Calculated properties

lanthanum titanium oxide La4Ti3O12 (R-3) by DFT-HSE06 -> calculated min. direct gap 4.57 eV; vs experimental value: optical gap 3.9 eV (at an unstated temperature, from a diffuse-reflectance Tauc plot, on a powder)